DFT results

formula; symmetry; system; theory; result; measured
rhombohedral bismuth triselenide; R-3m; -; revM11; computed direct band gap 5.365 eV; band gap 0.27 eV (tetradymite, 298 K)
Fe2PdAlC; P4/mmm; -; GGA-PBEsol; formation energy -0.13 eV per atom; -
Ag1 Cu2 Ni3 Sn2; R3m; -; r²SCAN; cell volume per atom 14.0 Å³ per atom; -
Mg1 Rh3 Y3 Zn2; Amm2; -; GGA-PBEsol; cell volume per atom 18.8 Å³ per atom; -
Cu3 Ti2; P4/nmm; strained +2.25% in shear between [100] and [001]; SOGGA; magnetic moment per atom 0.06 μB per atom; -
Au1 Ba1 P2 Rh1; I-4m2; -; rMGGAC; electronic DOS in a window of about ±0.2 eV centered on the Fermi energy 0.719 states/eV per atom; -
Cd2 Se1 Te3 Zn2; Fmm2; -; r²SCAN; electron effective mass 0.10 m_e; -
Ba2 Bi1 Hf1 O6; P-1; -; SG4; electronic DOS in a window of about ±0.2 eV centered on the Fermi energy 0.242 states/eV per atom; -
Pd1 S6 Ta2; C2/m; +1% equibiaxial strain in (100); N12; electronic DOS in a window of about ±0.2 eV centered on the Fermi energy 0.100 states/eV per atom; -
Ga2 Se1 Te1; P-6m2; -; evGW0@r2SCAN; computed band-gap energy 1.42 eV; GaTe0.5Se0.5 (alloy, monoclinic, C2/m): band gap 1.8 eV (nanostructure, photoluminescence)
S1 Sb4 Se5; C2/m; -; PET-OMat-S (machine-learned potential); min. optical phonon freq. at Γ (imag. as negative) -89.48 cm-1; -
Co1 Pt2 Rh21; Immm; -; r²SCAN; formation energy 0.00 eV per atom; -
Ga1 In1 S3; P61; -2% equibiaxial strain in (0001); HSE; "lattice parameter a 6.655 Å; length of lattice vector c 18.36 Å; calculated density 3.971 g/cm3; mean nearest-neighbour (NN) spacing 2.302 Å; shortest In nearest-neighbour distance 2.473 Å; maximum distance from In to its first-shell neighbors 2.711 Å"; unstrained Ga1 In1 S3 (P61): a = 6.631, c = 17.929 Å (single crystal, 100 K, single-crystal X-ray diffraction)
carbon ditelluride (CTe2); Pbcn; at 1 GPa; GW (G0W0@r2SCAN); computed band-gap energy 1.44 eV; -
O10 Sr4 Zr3; I4/mmm; -; rigid-ion Morse (force field); cell volume per atom 15.0 Å³ per atom; -
C7H5P; Pc; -; optB88-vdW; computed direct band gap 3.252 eV; -
C2 Hf2 Ti1 W3; P3m1; -; mBEEF; cell volume per atom 14.5 Å³ per atom; -
O1 Se2 Tl6; P-3m1; -; r²SCAN; cell volume per atom 28.3 Å³ per atom; -
Z-phase TaCrN; P4/nmm; -; GGA-PBEsol; "electronic DOS in a window of about ±0.2 eV centered on the Fermi energy 0.357 states/eV per atom; polycrystalline shear modulus in the Voigt-Reuss-Hill approximation 186.3 GPa; Hill Young's modulus EH 469.2 GPa; C11 611.0 GPa; C12 283.0 GPa; C13 152.5 GPa"; -
Bi1 In1 Se2; R3m; under uniaxial strain of +1% in the [1-100] direction; rSCAN; computed band-gap energy 0.52 eV; -
Cd3 Hg2 S3 Se2; R3m; -; PET-OMat-S (machine-learned potential); "C44 14.02 GPa; Poisson's ratio (Hill) 0.346; aggregate compressional wave velocity VP 3.428 km s⁻¹; transverse sound velocity vt of the polycrystalline aggregate 1.662 km s⁻¹; θD^el 183.2 K"; -
Ca1 Hf1 Na1 Nb1 O6; F-43m; -; SevenNet-l3i5+D3(BJ) (machine-learned potential); formation energy -2.89 eV per atom; -
NiAgCu2; P2/m; +1% biaxial strain in the (100) plane; SCAN; cell volume per atom 12.7 Å³ per atom; -
F6 Hg1 Pt1; R-3; -; HSE; computed band-gap energy 3.85 eV; -